Computed values

nickel tin antimonide (Ni2SnSb) (No. 187)
functional: r2SCAN+rVV10
volume: 16.8 Å³/atom

wurtzite HgS (No. 186)
functional: DFT (PBEsol)
volume: 25.4 Å³/atom
experiment: HgS (F-43m): volume = 25.05 Å³/atom (diffraction)